Calculated properties

Q: What does PBE+D3(BJ) give for hexagonal WS2 (space group P6_3/mmc, hexagonal)?
A: The a is 3.154 Å, the cell parameter along the c axis is 12.14 Å, the theoretical density is 7.873 g/cc, the average nearest-neighbour interatomic distance is 2.407 Å and the average layer-to-layer distance is 6.071 Å.
Experiment gives WS2 (P63/mmc) a = 3.18 Å (tungstenite) and a density of 7.6 g/cm³ (hexagonal, 298 K).

Task: estimate the DFT-PBEsol result for orthorhombic LiInF4 (space group Pbcn, orthorhombic).
Answer: a 4.760 Å, b-axis length 11.75 Å, cell parameter along the c axis 4.998 Å, theoretical density 4.699 g/cc, average nearest-neighbour interatomic distance 2.012 Å and shortest interatomic distance d_min 1.949 Å
Experiment gives LiInF4 (Pbcn) a = 4.752, b = 11.721, c = 4.971 Å (diffraction, on the paper's own axes).

Task: estimate the DFT-PBEsol result for In substituting for Cu in Ba2LaCu2TaO8 (space group P4/mmm) (1 in 4).
Answer: a 4.012 Å, cell parameter along the c axis 11.93 Å, average nearest-neighbor distance at the 4-coordinate dopant site 2.081 Å and atomic volume change ΔΩ/Ω0 2.986 %

Task: estimate the DFT-PBEsol result for orthorhombic In5Sb4Bi (space group Imm2, orthorhombic).
Answer: a 4.658 Å, b-axis length 23.20 Å and cell parameter along the c axis 6.536 Å

Q: What does DFT-PBEsol give for lanthanum incorporated on the thorium sublattice (La_Th) in tetragonal ThTc2Si2 (space group I4/mmm, tetragonal) (+1.6% biaxial strain in the (001) plane (indexed on the ordered cell), 1 in 5)?
A: The a is 4.259 Å, the cell parameter along the c axis is 9.674 Å, the average nearest-neighbor distance at the 18-coordinate dopant site is 3.288 Å and the atomic volume change ΔΩ/Ω0 is 0.408 %.

Task: estimate the DFT-r2SCAN result for tetragonal Sc3Al2N5 (space group I4/mmm, tetragonal).
Answer: a 3.093 Å, cell parameter along the c axis 21.65 Å, theoretical density 4.152 g/cc, average nearest-neighbour interatomic distance 2.109 Å and mean interatomic distance between aluminum and its 6 nearest neighbouring atoms 2.160 Å

Q: What does DFT-PBE give for N substituting for O (site 1 of 4) in LaTaO4 (space group Cmc21) (12.5% N)?
A: The a is 4.016 Å, the b-axis length is 15.08 Å, the cell parameter along the c axis is 5.662 Å, the average nearest-neighbor distance at the 2-coordinate dopant site is 2.037 Å and the atomic volume change ΔΩ/Ω0 is 1.641 %.

Task: estimate the rVV10 result for antimony incorporated on the tellurium sublattice (Sb_Te) (site 4 of 4) in monoclinic SnGe4STe4 (space group Cm, monoclinic) (1/12 substitution).
Answer: a 7.325 Å, b-axis length 4.201 Å, cell parameter along the c axis 18.85 Å, average nearest-neighbor distance at the 3-coordinate dopant site 2.804 Å and atomic volume change ΔΩ/Ω0 -0.099 %

Q: What does DFT-PBEsol give for Al substituting for Si (next to 4 Si) in SiSn (space group P3m1) (1 in 12)?
A: The a is 4.203 Å, the cell parameter along the c axis is 10.56 Å, the average nearest-neighbor distance at the 4-coordinate dopant site is 2.516 Å and the atomic volume change ΔΩ/Ω0 is 0.708 %.

Q: What does r²SCAN+rVV10 give for hafnium incorporated on the bismuth sublattice (Hf_Bi) (site 2 of 3) in rhombohedral Bi3SbTe6 (space group R3m, rhombohedral) (1/12 substitution)?
A: The a is 4.375 Å, the cell parameter along the c axis is 62.08 Å, the average nearest-neighbor distance at the 6-coordinate dopant site is 2.918 Å and the atomic volume change ΔΩ/Ω0 is -0.348 %.

Task: estimate the DFT-PBE result for iron incorporated on the nickel sublattice (Fe_Ni) (next to 8 Zn) in tetragonal Ni5Zn2Al3 (space group P4/mmm, tetragonal) (dopant: Fe, 10%).
Answer: a 2.857 Å, cell parameter along the c axis 14.90 Å, average nearest-neighbor distance at the 8-coordinate dopant site 2.537 Å and atomic volume change ΔΩ/Ω0 0.434 %

Task: estimate the DFT-PBEsol result for lead incorporated on the titanium sublattice (Pb_Ti) (6-fold site) in epsilon-TiO (dopant: Pb, 11.1%).
Answer: a 5.003 Å, cell parameter along the c axis 3.056 Å, average nearest-neighbor distance at the 6-coordinate dopant site 2.452 Å and atomic volume change ΔΩ/Ω0 9.705 %

Task: estimate the DFT-r2SCAN result for M'-LuTaO4 (space group P2/c, monoclinic).
Answer: a 5.068 Å, b-axis length 5.423 Å, cell parameter along the c axis 5.251 Å, theoretical density 9.719 g/cc, average nearest-neighbour interatomic distance 1.972 Å and interaxial angle β in the conventional cell 96.13 °
In experiments on it, a = 5.237, b = 5.424, c = 5.058 Å (M'-type fergusonite, P2/a, ceramic, P2/a setting, powder XRD, on the paper's own axes). In experiments on LuTaO4 (phase not stated), the density is 9.75 g/cm³.

Task: estimate the DFT-r2SCAN result for trigonal Mg2ZnO3 (space group P-3m1, trigonal).
Answer: a 3.471 Å and cell parameter along the c axis 12.76 Å

Task: estimate the DFT-r2SCAN result for indium incorporated on the gold sublattice (In_Au) in β-Ti3Au (space group Pm-3n, cubic) (1/8 substitution).
Answer: a 5.104 Å, average nearest-neighbor distance at the 12-coordinate dopant site 2.903 Å and atomic volume change ΔΩ/Ω0 1.034 %

Task: estimate the DFT-PBE result for manganese incorporated on the titanium sublattice (Mn_Ti) in tetragonal TiTaO4 (space group I4_1md, tetragonal) (dopant: Mn, 25%).
Answer: a 6.726 Å, cell parameter along the c axis 6.120 Å, average nearest-neighbor distance at the 6-coordinate dopant site 2.119 Å and atomic volume change ΔΩ/Ω0 0.488 %